At the PBE+U level, WVO4 [I-4m2] (started as F222) (remark: doubtful: it includes the strain energy of another functional's geometry) shows an energy relative to the I-4m2 phase of 0.14 meV per atom. According to GGA-PBEsol, tetragonal PbSr2O4 [I4/mmm] (4 GPa) has a calculated electronic band gap of 1.36 eV. Experiment gives PbSr2O4 (orthorhombic Pbam) at ambient pressure a band gap of 1.75 eV (powder, 300 K, UV-Vis diffuse reflectance). According to GGA-PBEsol, HfZrO4 [P21/c] (remark: doubtful: it includes the strain energy of another functional's geometry) has an E_f of -3.55 eV per atom. According to GGA-PBE, half-Heusler PtMgSb has an average volume per atom of 21.3 Å³ per atom. According to GGA-PBEsol, triclinic Ga3In2AsN4 [P1] (uniaxial ε_[001] = +2.4%, ε⊥ = 0) has a total energy per atom referenced to zero strain of 6.124 meV per atom and a uniaxial stress (tension positive) of 5.429 GPa. At the r²SCAN level, hexagonal PtWS4 [P-6m2] shows a density of states within about 0.2 eV of the Fermi energy of 0.476 states/eV per atom. According to GGA-PBE, trigonal ZnPbSe2 [P3m1] (2 GPa) has a reciprocal of the direction-averaged inverse hole effective mass of 0.444 m0. At the GGA-PBEsol level, zinc-blende AlAs [F-43m] shows a shear modulus (VRH average) of 39.21 GPa, a Hill Young's modulus EH of 99.62 GPa, a C11 of 107.7 GPa, a C12 of 54.54 GPa and a C44 of 50.89 GPa. Experimentally, it has a shear modulus of 44 GPa, a Young's modulus of 116 GPa, a C11 of 120 GPa, a C12 of 57.5 GPa (zincblende) and a C44 of 57 GPa (zincblende, 298 K). According to GGA-PBE, monoclinic Zn2CdMgS4 [Pm] (under biaxial strain of -1.5% in the (001) plane) has a reciprocal of the direction-averaged inverse hole effective mass of 0.447 m0, a total energy per atom referenced to zero strain of 3.496 meV per atom and a mean in-plane stress σ∥ (positive = tensile) of -1.578 GPa. According to GGA-PBEsol, monoclinic CrKP2O7 [C2] has a maximum atom-resolved spin moment of 2.803 μB. At the CHGNet 0.3.0+D3(BJ) (machine-learned potential) level, orthorhombic ZrPbO3 [Amm2] (under biaxial strain of -1.6% in the (001) plane) shows a total energy per atom referenced to zero strain of 4.608 meV per atom and a mean in-plane stress σ∥ (positive = tensile) of -3.095 GPa. At the GGA-PBEsol level, IrO2 [Pa-3] shows a wavenumber of the lowest-lying optical phonon at the Brillouin zone centre (negative if imaginary) of 187.9 cm⁻¹. At the r²SCAN level, SnWO5 [Cc] (at 6 GPa) (remark: doubtful) shows a calculated electronic band gap of 1.81 eV. At the mBJ level, monoclinic SnMg2GeN4 [Pc] shows a calculated Eg^dir of 2.954 eV. According to GGA-PBEsol, rhombohedral Fe2BiLaO6 [R3] (under biaxial strain of +1.6% in the (0001) plane) has a density of states within about 0.2 eV of the Fermi energy of 0.448 states/eV per atom, a spin polarization near the Fermi level of -99.86 % and a maximum atom-resolved spin moment of 3.285 μB. According to MACE-MPA-0+D3(BJ) (machine-learned potential), wurtzite AlN (+1.2% [0001]/[1-100] shear strain) has a total energy per atom referenced to zero strain of 0.500 meV per atom and a τ of 1.270 GPa. At the GGA-PBEsol level, cubic Co4NbTi [F-43m] (under biaxial strain of +2.4% in the (111) plane) shows an a-axis length of 6.682 angstrom, a volumetric mass density of 8.392 g/cc, a mean NN distance of 2.452 angstrom, a smallest first-neighbour distance of niobium of 2.724 angstrom, a longest Nb–neighbour distance in the first coordination sphere of 2.910 angstrom and an out-of-plane strain normal to (111) of -1.515 %. According to PET-MAD-S 1.6 (machine-learned potential), Hg5SSe4 [R3m] (+1% uniaxial strain along [0001]) has a total energy per atom referenced to zero strain of 0.470 meV per atom and a uniaxial stress (tension positive) of 0.508 GPa. According to GGA-PBEsol, monoclinic MnCdSe2 [Cm] (under biaxial strain of -1.6% in the (010) plane) has an average volume per atom of 25.5 Å³ per atom. According to LDA, MnCoGe [P63/mmc] has a net magnetization of 0.87 μB per atom. Experiment gives it a saturation moment per atom of 0.9 μB (Ni2In type). At the GGA-PBEsol level, Ga3AlAs2P2 [P3m1] shows a calculated Eg^dir of 0.760 eV. At the GGA-PBEsol level, tetragonal NiCoK2F6 [P4/mmm] (under biaxial strain of +1% in the (001) plane) (remark: doubtful: the cells may be in different spin or electronic states, so their differences needn't come from the stated change) shows a unit-cell parameter c of 7.909 angstrom, a volumetric mass density of 3.999 g/cc, a mean NN distance of 2.150 angstrom, a smallest first-neighbour distance of cobalt of 2.003 angstrom, a longest Co–neighbour distance in the first coordination sphere of 2.017 angstrom and an out-of-plane strain normal to (001) of -1.903 %. At the TPSS level, orthorhombic Sn2In2Ag2Au3 [Imm2] ((100)-plane biaxial strain: -2.25%, cell clamped out of plane) shows a density of states within about 0.2 eV of the Fermi energy of 0.337 states/eV per atom. According to GGA-PBEsol, trigonal W3K2O9 [P-3m1] ([11-20] axis strained uniaxially by -1%) has an average volume per atom of 12.5 Å³ per atom. According to GGA-PBE, GeSi4C5 [I-4m2] has an average volume per atom of 10.8 Å³ per atom. At the revPBE level, trigonal B6Sb5N [P31m] shows an electron effective mass of 0.31 m0. According to MACE-MPA-0 (machine-learned potential), 24R-SiC [R3m] (under biaxial strain of +3% in the (0001) plane) has an average volume per atom of 11.1 Å³ per atom. In experiments on unstrained SiC (24-layer polytype, R3m), the volume is 10.37 Å³/atom (diffraction). At the MACE-MPA-0 (machine-learned potential) level, tetragonal NbAsO5 [P4/nmm] shows an average volume per atom of 13.8 Å³ per atom. According to r²SCAN, Na2AgScF6 [Fm-3m] has a calculated Eg^dir of 2.649 eV. According to GGA-PBE, tetragonal Ni2PdCo2Fe5 [P4/mmm] (uniaxial ε_[001] = +1.5%, ε⊥ = 0) has a density of states within about 0.2 eV of the Fermi energy of 1.192 states/eV per atom, a spin polarization near the Fermi level of -74.78 %, a maximum atom-resolved spin moment of 2.896 μB and a uniaxial stress (tension positive) of 2.962 GPa. According to r²SCAN, GeSi3 [P2/m] has a calculated electronic band gap of 0.67 eV. According to PBE+D3(BJ), hexagonal MoSeTe [P63mc] (under biaxial strain of +1.6% in the (0001) plane) has an average volume per atom of 22.2 Å³ per atom.